First-principles data

According to PET-OMAD-S (machine-learned potential), Ba₃Al₂MoO₉ (space group P3̄m1) (at p = 6 GPa) has a volume of 11.8 Å³/atom.
At the DFT (r2SCAN) level, YNb₂Ru₃ (space group P4/mmm) shows a resistivity times mean free path, ρλ (along c) of 10.81 10⁻¹⁶ Ω m².
According to PET-MAD-S 1.6 (machine-learned potential), MgLaYAl (space group F4̄3m) has a lowest optical phonon at the zone centre (negative if imaginary) of 123.0 cm⁻¹.
At the DFT-PBEsol level, BaInGa₂Ge (space group Imm2) shows a phonon-limited resistivity at 300 K of 26.0 μΩ cm.
According to DFT-PBEsol, Zn₄Al₃GaP₄O₄ (space group P1) has a computed band gap of 1.15 eV.
According to AM05, Pb₂Hg₄STe₅ (space group P3m1) has a computed band gap of 0.00 eV.
At the DFT (r2SCAN) level, BaZnOSe (space group P3m1) (on the lattice of BaZnOTe) shows a computed band gap of 1.98 eV.
According to PET-OMAD-S (machine-learned potential), Ba2Zn3Si (space group P-6m2) has a lowest optical phonon at the zone centre (negative if imaginary) of 61.05 cm⁻¹.
According to PET-OMat-S (machine-learned potential), VIr3 (space group P63/mmc) has an energy of formation of -0.52 eV/atom.
According to N12, Sn4STe3 (space group R-3m) (+2% uniaxial strain along [11-20]) has a volume of 29.5 Å³/atom.
At the DFT-PBEsol level, Ge₃SeTe₂ (space group P3m1) (+2.4% equibiaxial strain in (0001)) shows a lowest optical phonon at the zone centre (negative if imaginary) of 12.96 cm⁻¹.
According to DFT (r2SCAN), B-Ta₂O₅ (at p = 9 GPa) (remark: without LO-TO splitting) has a top optical phonon of 979 cm-1.
According to r²SCAN+rVV10, VAu₃ (space group P4/mmm) (remark: not the ground state; doubtful) has a density of states within about 0.2 eV of the Fermi level of 0.828 states/eV per atom and a mean Fermi velocity of 4.075 10⁵ m/s.
According to DFT (r2SCAN), CrC (space group Fm3̄m) (+1.6% equibiaxial strain in (110)) has a density of states within about 0.2 eV of the Fermi level of 0.394 states/eV per atom, a mean Fermi velocity of 3.022 10⁵ m/s, a spin polarisation near the Fermi level of 68.30 %, a largest spin moment on one atom of 2.040 μB, an energy relative to the unstrained cell of 4.768 meV/atom and a mean in-plane stress, positive in tension of 5.840 GPa.
At the DFT-PBEsol level, TiMoN2 (space group P-6) shows a bulk modulus of 299 GPa.
According to SevenNet-0 (machine-learned potential), Ga₃B₂P₅ (space group Imm2) has an energy of formation of -0.27 eV/atom.
At the DFT (LDA) level, HfAl (space group Cmcm) (on the lattice of HfNi) shows a density of states within about 0.2 eV of the Fermi level of 0.572 states/eV per atom and a mean Fermi velocity of 4.771 10⁵ m/s.
At the DFT (r2SCAN) level, Be3Zn2Se5 (space group R3m) shows a volume of 19.4 Å³/atom.
At the vdW-DF-cx level, Na₂Li₂SrP₂ (space group R3̄m) shows a hole mass (harmonic mean over directions) of 0.414 m_e.
According to DFT (r2SCAN), CoNiSn2 (space group P-3m1) has a volume of 16.8 Å³/atom.
At the r²SCAN+D3(BJ) level, NaSnAs (space group P63mc) shows a computed band gap of 0.48 eV. Experimentally, it has a band gap of 0.65 eV (powder, diffuse reflectance).
According to DFT (r2SCAN), BeCdSeTe (space group Pmm2) (+0.5% biaxial strain in the (100) plane) has a lowest optical phonon at the zone centre (negative if imaginary) of 67.37 cm⁻¹.
At the DFT (LDA) level, Ti2WMoS2Se6 (space group Pmm2) (+2% biaxial strain in the (010) plane, other dimensions held) shows a density of states within about 0.4 eV of the Fermi level of 0.613 states/eV per atom.
According to r²SCAN+rVV10, ZrCu₂Ni₂Ga (space group Imm2) has an energy of formation of -0.31 eV/atom.